Computed values

formula, space group, case, experimental value, method, calculated energy band gap [eV]
zinc-blende BP, F-43m, on the r2SCAN structure, band gap 2.0 eV (298 K), PBEsol with ACBN0's U's, 1.4
monoclinic Ga2Se3, -, on the r2SCAN structure, "band gap 1.98 eV (β, 300 K, indirect, optical absorption)", G₀W₀@HSE06, 2.6
InKO6Te2, Pnma, -, -, revTPSS, 2.9
cubic perovskite Cl3CsSn, -, -, "band gap 2.83 eV (cubic perovskite, powder, 300 K, UV-visible diffuse reflectance)", B3LYP, 2.2